DFT results

MgCd2Zn3O6 in C2, monoclinic; DFT (PBE); effective mass of electrons 0.13 m0
spinel MgRh2O4; DFT (PBE); ρ 6.096 g/cm3; mean NN distance 2.036 Å; cell parameter a 8.622 Å; mean separation ⟨d⟩ between magnesium and its 4 closest neighbors 2.022 Å; vs measured: a = 8.53 Å (powder)